formula  symmetry  system  theory  remark  result  measured
tetragonal Nb<sub>10</sub>FeCo  I4/mmm  -  PBEsol+DMFT  -  largest lasting moment of a d shell in the paramagnet 0.578 μB; largest instantaneous moment of a d shell 1.932 μB; mass enhancement of the quasiparticles 1.258  -
Ag₂CuSnSe₄(100) surface  I4̄  film thickness 11.7 Å  DFT-HSE06  -  electron affinity 5.29 eV  -
tetragonal MgCN<sub>2</sub>  I-42d  (110) face, thickness t = 12.6 Å  DFT-PBEsol  doubtful: the cells may differ in a second way, such as a distortion that only some of them made, so their differences needn't come from the stated change  surface energy 0.31 J/m²  -
orthorhombic InSbSe<sub>3</sub>  Cmc2<sub>1</sub>  -  HSE06+D3  -  theoretical band gap 0.79 eV  InSbSe3 (Pnma): band gap = 0.92 eV (optical measurement)